Relaxed structures from a DFT study of Na on Dy's site in Dy2O3 (Ia-3)

They can include metastable forms and reference structures, such as a clean host or a free molecule. Learned potentials proposed many of the starting structures, and made any amorphous part.

A periodic cell (Dy31NaO48, charge -1, net moment 1 μB), relaxed in DD-RSH-CAM:
80
Lattice="0 0 -10.5989 0 10.5989 0 10.5989 0 0" pbc="T T T"
Dy 5.283 5.307 -10.595
Dy 10.592 5.3 -10.589
Dy 7.96 7.62 -10.59
Dy 2.606 8.316 -10.586
Dy 7.954 2.342 -10.518
Na 0.08 10.593 -10.479
O 3.804 1.375 -9.566
O 1.484 6.645 -9.576
O 6.787 3.929 -9.547
O 9.006 9.164 -9.468
O 9.457 1.584 -9.174
O 1.048 3.8 -9.227
O 6.342 6.784 -9.228
O 4.308 9.122 -9.239
O 6.641 1.058 -9.093
O 3.925 4.255 -9.097
O 9.214 6.3 -9.118
O 1.45 9.441 -8.994
Dy 5.278 2.651 -8.281
Dy 10.581 7.984 -8.319
Dy 8.308 0.004 -7.985
Dy 2.296 5.306 -7.96
Dy 2.975 10.583 -7.971
Dy 7.605 5.3 -7.948
Dy 10.588 2.633 -7.62
Dy 5.307 7.96 -7.619
O 1.377 1.051 -6.797
O 9.217 4.25 -6.797
O 3.93 6.346 -6.807
O 6.67 9.558 -6.793
O 4.25 1.507 -6.669
O 6.342 3.802 -6.669
O 1.034 6.794 -6.685
O 9.559 9.101 -6.647
O 3.802 9.222 -6.358
O 9.111 1.371 -6.314
O 1.503 3.938 -6.341
O 6.798 6.671 -6.347
Dy 0.004 0.002 -5.304
Dy 5.271 -0.001 -5.325
Dy 2.647 2.306 -5.304
Dy 7.956 2.982 -5.303
Dy 5.295 5.3 -5.305
Dy 10.591 5.314 -5.321
Dy 2.631 7.613 -5.321
Dy 7.955 8.287 -5.318
O 6.773 1.356 -4.274
O 9.086 6.668 -4.26
O 1.484 9.223 -4.282
O 3.806 3.927 -4.248
O 1.043 1.51 -3.952
O 9.559 3.818 -3.944
O 4.247 6.804 -3.94
O 6.319 9.083 -3.947
O 3.924 1.041 -3.799
O 6.666 4.242 -3.81
O 1.373 6.336 -3.816
O 9.216 9.56 -3.778
Dy 5.299 2.641 -2.99
Dy 0.015 7.956 -2.966
Dy 3.006 5.322 -2.652
Dy 8.285 5.293 -2.655
Dy 7.531 10.528 -2.714
Dy 2.268 10.589 -2.606
Dy 0.107 2.727 -2.34
Dy 5.272 7.939 -2.296
O 9.201 1.114 -1.633
O 1.394 4.314 -1.497
O 6.652 6.326 -1.509
O 3.946 9.579 -1.496
O 6.442 1.492 -1.395
O 4.26 3.793 -1.37
O 9.536 6.769 -1.379
O 1.124 9.022 -1.426
O 1.516 1.45 -1.139
O 9.118 3.88 -1.079
O 6.779 9.21 -1.075
O 3.805 6.676 -1.04
Dy 5.31 0 0.001
Dy 2.631 2.972 -0.005

A periodic cell (Dy31NaO48, charge +2), relaxed in DD-RSH-CAM with forces of up to 0.30 eV/Å left:
80
Lattice="0 0 -10.5989 0 10.5989 0 10.5989 0 0" pbc="T T T"
Dy 0.003 5.262 -10.575
Dy 7.961 7.635 -10.561
Dy 7.966 2.339 -10.517
Dy 2.693 3.023 -10.517
Dy 2.819 8.209 -10.407
Na 10.574 0.052 -10.023
O 3.749 1.33 -9.618
O 6.808 3.901 -9.553
O 1.505 6.614 -9.584
O 9.007 9.165 -9.418
O 1.065 3.781 -9.215
O 6.345 6.763 -9.222
O 4.362 9.085 -9.204
O 6.622 1.025 -9.106
O 9.409 1.621 -9.104
O 3.92 4.225 -9.132
O 9.239 6.284 -9.134
O 1.487 9.392 -9.095
Dy 5.303 2.63 -8.287
Dy 10.588 7.951 -8.308
Dy 7.627 5.281 -7.952
Dy 8.286 0.005 -7.935
Dy 2.317 5.3 -7.938
Dy 2.981 10.562 -7.947
Dy 10.593 2.632 -7.589
Dy 5.351 7.922 -7.576
O 1.389 1.015 -6.795
O 9.232 4.242 -6.792
O 3.945 6.332 -6.791
O 6.688 9.539 -6.77
O 4.265 1.477 -6.699
O 6.342 3.779 -6.684
O 1.067 6.799 -6.673
O 9.597 9.098 -6.628
O 9.144 1.35 -6.259
O 1.52 3.938 -6.34
O 6.833 6.648 -6.331
O 3.804 9.214 -6.318
Dy 2.696 2.344 -5.353
Dy 0.011 5.301 -5.361
Dy 5.328 -0.001 -5.339
Dy 7.95 2.977 -5.322
Dy 5.32 5.282 -5.3
Dy 2.672 7.583 -5.295
Dy 7.953 8.29 -5.326
Dy 0.015 10.594 -5.298
O 6.819 1.346 -4.253
O 3.853 3.899 -4.238
O 9.123 6.678 -4.249
O 1.522 9.175 -4.08
O 9.548 3.843 -3.968
O 1.132 1.539 -3.946
O 4.256 6.762 -3.921
O 6.336 9.094 -3.921
O 3.979 1.048 -3.811
O 6.7 4.244 -3.801
O 1.366 6.294 -3.791
O 9.239 9.529 -3.782
Dy 10.519 7.845 -3.081
Dy 5.369 2.647 -2.98
Dy 2.424 0.048 -2.8
Dy 3.019 5.259 -2.654
Dy 8.268 5.299 -2.651
Dy 7.579 10.51 -2.7
Dy 0.029 2.796 -2.455
Dy 5.271 7.917 -2.301
O 0.122 0.199 -1.575
O 9.518 0.93 -1.591
O 1.42 4.142 -1.494
O 6.684 6.345 -1.51
O 6.498 1.457 -1.391
O 4.275 3.74 -1.353
O 9.64 6.849 -1.355
O 3.744 9.491 -1.443
O 1.154 1.059 -1.111
O 9.117 3.877 -1.116
O 6.742 9.203 -1.075
O 3.824 6.62 -1.034
Dy 5.33 0.009 -0.009
Dy 5.346 5.277 -0.017

A periodic cell (Dy31NaO48, charge +1, net moment 1 μB), relaxed in DD-RSH-CAM:
80
Lattice="0 0 -10.5989 0 10.5989 0 10.5989 0 0" pbc="T T T"
Na 10.226 0.187 -10.566
Dy 0.005 5.274 -10.591
Dy 7.944 7.639 -10.586
Dy 2.707 3.069 -10.53
Dy 2.892 8.128 -10.531
O 3.788 1.372 -9.59
O 6.796 3.921 -9.561
O 1.336 9.595 -9.578
O 1.519 6.676 -9.548
O 8.972 9.177 -9.436
O 1.068 3.824 -9.202
O 6.322 6.788 -9.237
O 4.279 9.104 -9.183
O 6.628 1.025 -9.121
O 9.393 1.645 -9.143
O 3.949 4.284 -9.099
O 9.244 6.331 -9.105
Dy 10.55 7.977 -8.391
Dy 5.321 2.646 -8.305
Dy 3.007 0.036 -7.986
Dy 8.295 0.034 -7.963
Dy 7.617 5.282 -7.964
Dy 2.304 5.316 -7.924
Dy 10.574 2.633 -7.623
Dy 5.326 7.936 -7.584
O 1.364 0.97 -6.836
O 9.222 4.249 -6.801
O 3.925 6.359 -6.781
O 6.676 9.554 -6.795
O 4.22 1.463 -6.726
O 6.342 3.784 -6.683
O 1.037 6.834 -6.692
O 9.622 9.109 -6.671
O 3.753 9.238 -6.356
O 9.149 1.358 -6.26
O 1.501 3.922 -6.333
O 6.818 6.656 -6.348
Dy 2.644 2.3 -5.325
Dy 7.949 2.981 -5.31
Dy 0 5.299 -5.349
Dy 5.303 5.286 -5.315
Dy 2.641 7.608 -5.289
Dy 7.963 8.305 -5.345
Dy 0.006 10.585 -5.273
Dy 5.309 10.585 -5.33
O 6.769 1.368 -4.284
O 3.813 3.89 -4.282
O 9.124 6.689 -4.252
O 9.545 3.828 -3.953
O 4.235 6.76 -3.95
O 6.34 9.083 -3.98
O 1.508 9.182 -4.027
O 1.1 1.483 -3.9
O 3.925 1.018 -3.813
O 6.678 4.255 -3.804
O 1.347 6.319 -3.8
O 9.229 9.518 -3.803
Dy 5.314 2.643 -3.009
Dy 10.509 7.864 -3.037
Dy 2.422 0.012 -2.663
Dy 7.603 0.008 -2.668
Dy 2.986 5.242 -2.686
Dy 8.282 5.302 -2.656
Dy 10.509 2.667 -2.375
Dy 5.338 7.913 -2.372
O 9.133 1.179 -1.638
O 1.384 4.163 -1.488
O 6.697 6.345 -1.516
O 3.922 9.454 -1.511
O 6.289 1.467 -1.392
O 4.265 3.783 -1.385
O 9.608 6.838 -1.351
O 1.559 1.423 -1.087
O 9.092 3.978 -1.057
O 3.851 6.589 -1.11
O 6.786 9.216 -1.084
O 1.187 9.416 -0.427
Dy 7.944 2.314 -0.028
Dy 5.361 5.265 -0.038
Dy 5.33 10.593 -0.019

A periodic cell (Dy31NaO48, charge +3, net moment 3 μB), relaxed in DD-RSH-CAM with forces of up to 0.19 eV/Å left:
80
Lattice="0 0 -10.5989 0 10.5989 0 10.5989 0 0" pbc="T T T"
Dy 0.002 5.274 -10.564
Dy 7.92 2.348 -10.506
Dy 2.712 3.079 -10.526
Dy 2.835 8.203 -10.414
Na 0.212 0.208 -10.07
O 3.761 1.358 -9.611
O 1.524 6.604 -9.563
O 6.821 3.917 -9.538
O 8.999 9.259 -9.505
O 1.054 3.802 -9.208
O 6.343 6.777 -9.233
O 4.356 9.101 -9.204
O 6.611 1.047 -9.095
O 9.419 1.582 -9.143
O 3.952 4.263 -9.085
O 9.227 6.411 -9.127
O 1.491 9.386 -9.094
Dy 5.29 2.654 -8.257
Dy 0.09 7.918 -8.269
Dy 8.248 0.114 -7.86
Dy 2.333 5.28 -7.914
Dy 7.629 5.303 -7.939
Dy 2.987 10.589 -7.95
Dy 0 2.652 -7.599
Dy 5.322 7.924 -7.578
O 1.374 1.024 -6.797
O 9.235 4.258 -6.788
O 3.93 6.344 -6.771
O 6.665 9.553 -6.787
O 4.248 1.493 -6.683
O 6.36 3.79 -6.674
O 1.067 6.805 -6.661
O 9.551 9.129 -6.748
O 9.139 1.376 -6.263
O 1.51 3.929 -6.326
O 6.804 6.649 -6.347
O 3.781 9.222 -6.325
Dy 7.934 8.286 -5.366
Dy 5.297 0 -5.339
Dy 2.675 2.328 -5.327
Dy 7.946 2.992 -5.302
Dy 0.018 5.293 -5.334
Dy 5.306 5.28 -5.3
Dy 2.671 7.595 -5.271
Dy 0.018 10.582 -5.316
O 6.801 1.348 -4.27
O 9.101 6.666 -4.261
O 3.836 3.898 -4.237
O 1.479 9.176 -4.093
O 1.103 1.498 -3.891
O 9.586 3.813 -3.925
O 4.248 6.762 -3.914
O 6.312 9.082 -3.936
O 9.182 9.521 -3.893
O 3.962 1.034 -3.799
O 6.701 4.242 -3.8
O 1.348 6.318 -3.781
Dy 10.478 7.862 -3.085
Dy 5.352 2.649 -2.98
Dy 2.42 0.019 -2.764
Dy 3.01 5.274 -2.655
Dy 8.28 5.271 -2.655
Dy 7.538 10.495 -2.739
Dy 0.05 2.774 -2.411
Dy 5.263 7.907 -2.311
O 10.392 10.341 -1.777
O 9.58 0.74 -1.597
O 1.397 4.18 -1.489
O 6.688 6.329 -1.508
O 6.495 1.45 -1.399
O 4.291 3.775 -1.36
O 9.605 6.808 -1.37
O 3.777 9.468 -1.446
O 9.13 3.828 -1.098
O 6.763 9.198 -1.067
O 3.83 6.617 -1.029
O 1.719 1.184 -0.883
Dy 5.313 0.021 -0.01
Dy 5.332 5.269 -0.001
Dy 7.894 7.554 -0.043

A periodic cell (Dy31NaO48, charge +1, net moment 1 μB), relaxed in HSE06 with forces of up to 0.27 eV/Å left:
80
Lattice="0 0 -10.5989 0 10.5989 0 10.5989 0 0" pbc="T T T"
Dy 7.968 7.627 -10.572
Dy 7.96 2.348 -10.55
Dy 2.735 3.06 -10.508
Dy 2.639 8.373 -10.529
Na 10.355 10.563 -10.206
O 3.736 1.346 -9.625
O 6.783 3.943 -9.563
O 1.497 6.669 -9.617
O 8.927 9.134 -9.368
O 1.076 3.804 -9.225
O 6.351 6.799 -9.225
O 4.273 9.095 -9.241
O 6.616 1.049 -9.093
O 9.409 1.648 -9.112
O 3.916 4.26 -9.122
O 9.245 6.259 -9.145
O 1.414 9.449 -8.991
Dy 5.308 2.657 -8.292
Dy 10.561 7.966 -8.297
Dy 2.293 5.343 -7.961
Dy 7.618 5.301 -7.959
Dy 8.279 0.035 -7.934
Dy 2.961 10.584 -7.942
Dy 10.589 2.667 -7.6
Dy 5.329 7.963 -7.61
O 1.386 1.08 -6.787
O 9.233 4.287 -6.773
O 3.948 6.347 -6.823
O 6.679 9.565 -6.789
O 4.264 1.515 -6.702
O 6.341 3.798 -6.681
O 1.045 6.801 -6.677
O 9.581 9.12 -6.623
O 9.13 1.394 -6.274
O 1.524 3.979 -6.337
O 6.824 6.679 -6.341
O 3.815 9.238 -6.316
Dy 0.003 0.023 -5.328
Dy 5.35 0.038 -5.348
Dy 2.692 2.369 -5.34
Dy 7.954 3.013 -5.311
Dy 0.016 5.325 -5.316
Dy 5.316 5.315 -5.305
Dy 2.672 7.579 -5.329
Dy 7.952 8.314 -5.314
O 6.831 1.386 -4.252
O 1.509 9.183 -4.282
O 3.838 3.95 -4.239
O 9.135 6.721 -4.232
O 1.15 1.515 -3.915
O 9.57 3.821 -3.934
O 4.25 6.789 -3.925
O 6.336 9.115 -3.93
O 4.01 1.102 -3.848
O 6.704 4.288 -3.809
O 1.366 6.347 -3.758
O 9.241 9.579 -3.794
Dy 5.361 2.682 -2.986
Dy 10.559 7.964 -3.028
Dy 2.466 10.533 -2.915
Dy 7.593 10.567 -2.668
Dy 2.994 5.286 -2.641
Dy 8.296 5.331 -2.647
Dy 10.547 2.663 -2.422
Dy 5.289 7.942 -2.305
O 9.253 1.083 -1.533
O 1.413 4.025 -1.511
O 6.676 6.346 -1.51
O 3.892 9.557 -1.513
O 6.407 1.491 -1.38
O 4.285 3.802 -1.351
O 9.636 6.851 -1.365
O 0.971 9.547 -1.348
O 1.042 0.372 -1.232
O 9.106 3.934 -1.094
O 6.782 9.213 -1.062
O 3.768 6.691 -1.035
Dy 0.013 5.275 -0.008
Dy 5.314 5.345 -0.006
Dy 5.327 10.596 -0.009
